Computed values

Q: What does HSE06 give for K2AgVS4 (Fddd)?
A: The computed band gap is 1.89 eV.

Task: estimate the r2SCAN result for Li5CoN2 (P6/mmm).
Answer: density 2.30 g/cc, energy relative to the most stable decomposition products 8 meV per atom, cohesive energy 3.19 eV/atom and density of states at the Fermi energy 0.03 per eV per atom

Q: What does r2SCAN+rVV10 give for tetragonal CuAlSi₂P₄ (I4̄)?
A: The density is 3.06 g/cc and the cohesive energy is 4.36 eV/atom.

Task: estimate the r2SCAN result for cubic TiFeRh₂ (Fm3̄m).
Answer: largest atom-resolved magnetic moment 3.42 μB, saturation magnetisation μ_0M_s 0.90 T, magnitude of the spin polarization at the Fermi level 54 % and energetic preference for ferromagnetism over the lowest-lying alternative ordering 63 meV per magnetic atom

Q: What does r2SCAN give for orthorhombic Na₂TeO₃ (Cmc2₁)?
A: The density is 3.65 g/cc, the energy relative to the most stable decomposition products is 71 meV per atom and the cohesive energy is 3.71 eV/atom.

Q: What does r2SCAN+rVV10 give for SrCrF4 (Cmc21)?
A: The bulk modulus B is 66 GPa.

Q: What does r2SCAN give for monoclinic SrCaH₄ (P2₁/m)?
A: The net spin moment is 0.00 μB/atom.

Q: What does r2SCAN+rVV10 give for NiMnSe2 (Pmma)?
A: The energy relative to the most stable decomposition products is 28 meV per atom.

Q: What does r2SCAN give for trigonal NaFe₂Al₃O₉ (P3̄)?
A: The net spin moment is 0.00 μB/atom.

Q: What does r2SCAN give for tetragonal Na₂SnSiS₄ (I4̄2m)?
A: The atomic volume is 23.4 A^3/atom.

Q: What does r2SCAN give for LiAgO2 (I4122)?
A: The E_form is -0.86 eV/atom.

Task: estimate the r2SCAN+rVV10 result for orthorhombic ThMnCN (Pnma).
Answer: E_form -0.83 eV/atom

Q: What does r2SCAN+rVV10 give for cubic HgXe (Pm3̄m)?
A: The E_form is 0.13 eV/atom.

Q: What does HSE06 give for MgSc₂S₄ thiospinel?
A: The computed smallest direct gap is 2.63 eV.
Experimentally, MgSc2S4 (Fd-3m) has a band gap of 3.0 eV (powder, 300 K, optical).

Task: estimate the HSE06 result for Ba(BF4)2 (C2/m).
Answer: computed smallest direct gap 10.65 eV

Task: estimate the PBE result for tetragonal SrBeS₂ (I4̄2d).
Answer: density 3.27 g/cc, energy relative to the most stable decomposition products 157 meV per atom and cohesive energy 4.33 eV/atom